Q: What does r²SCAN give for TiFe6Co [I4/mmm]?
A: The bulk modulus B is 170 GPa.

Task: estimate the r²SCAN result for rhombohedral Zr₃BeB₃N [R3m].
Answer: bulk modulus B 223 GPa

Q: What does r²SCAN give for LiCu2O3 [I-4m2]?
A: The bulk modulus B is 126 GPa.

Task: estimate the r²SCAN result for orthorhombic CdGa₂SnN₄ [Pmn2₁].
Answer: bulk modulus B 162 GPa

Q: What does r²SCAN give for tetragonal Zn₂AsSe [P-4m2]?
A: The bulk modulus B is 63 GPa.

Task: estimate the r²SCAN result for hexagonal Hf₂CrC₃ [P6₃/mmc].
Answer: bulk modulus B 235 GPa

Task: estimate the r2SCAN+rVV10 result for hexagonal MgHfSe₂ [P6₃/mmc].
Answer: bulk modulus B 97 GPa

Q: What does r2SCAN+U give for orthorhombic Cd₃MnO₄ [Pmn2₁]?
A: The bulk modulus B is 109 GPa.

Task: estimate the r²SCAN result for trigonal YSiS [P31m].
Answer: bulk modulus B 78 GPa

Task: estimate the r²SCAN result for tetragonal KNaTaWO₆ [P4/mmm].
Answer: bulk modulus B 219 GPa

Q: What does r²SCAN give for cubic Ra₂PbTiO₆ [Fm-3m]?
A: The bulk modulus B is 144 GPa.

Q: What does r²SCAN give for cubic SiB₂S₃ [Im-3]?
A: The bulk modulus B is 30 GPa.

Q: What does r2SCAN+rVV10 give for pyrite-type platinum diantimonide?
A: The bulk modulus B is 123 GPa.

Task: estimate the r2SCAN+rVV10 result for hexagonal KZnP [P6₃/mmc].
Answer: bulk modulus B 44 GPa

Task: estimate the r²SCAN result for trigonal AuSbS₂ [P3₁21].
Answer: bulk modulus B 28 GPa

Task: estimate the r²SCAN result for monoclinic MgGaTiN₃ [Cc].
Answer: bulk modulus B 162 GPa

Task: estimate the r2SCAN+rVV10 result for rhombohedral Ir₃Ga₂S₂ [R-3m].
Answer: bulk modulus B 155 GPa

Task: estimate the r²SCAN result for monoclinic Pt₃IrS₈ [P2/m].
Answer: bulk modulus B 64 GPa

Task: estimate the r²SCAN result for cubic RhIrP [F-43m].
Answer: bulk modulus B 275 GPa

Q: What does r2SCAN+rVV10 give for monoclinic CdSn₂I₆ [C2/m]?
A: The bulk modulus B is 16 GPa.

Task: estimate the r²SCAN result for Ti2GaGe3 [C2].
Answer: bulk modulus B 120 GPa

Q: What does r²SCAN give for Sm3Ni2B2N3 [I4/mmm]?
A: The bulk modulus B is 178 GPa.

Q: What does r2SCAN+rVV10 give for tetragonal Zr₂Ru₄SnGe [P4/mmm]?
A: The bulk modulus B is 221 GPa.

Task: estimate the r2SCAN+rVV10 result for InSiAsSe [R3m].
Answer: bulk modulus B 32 GPa

Q: What does r²SCAN give for monoclinic FeAsSe [P2₁/c]?
A: The bulk modulus B is 136 GPa.

Task: estimate the r²SCAN result for Fe4Te5 [P2/c].
Answer: bulk modulus B 15 GPa

Q: What does r²SCAN give for MgZn3Sb4 [P21]?
A: The bulk modulus B is 50 GPa.

Q: What does r2SCAN+rVV10 give for K11In(PO4)4 [P1]?
A: The bulk modulus B is 42 GPa.

Task: estimate the r²SCAN result for tetragonal Mn₂FeN₃ [I4/mmm].
Answer: bulk modulus B 204 GPa

Q: What does GGA-PBEsol give for BaLa2ZnS5 [I4/mcm]?
A: The bulk modulus B is 64 GPa.

Measurements on PdTe2 (trigonal layered CdI2-type, P-3m1) find a bulk modulus of 62.9 GPa (powder, 300 K, high-pressure XRD).
Task: estimate the r²SCAN result for PdTe2 [Pa-3].
Answer: bulk modulus B 76 GPa

Q: What does r²SCAN give for tetragonal Sr₄Al₆WO₁₆ [I-4]?
A: The bulk modulus B is 79 GPa.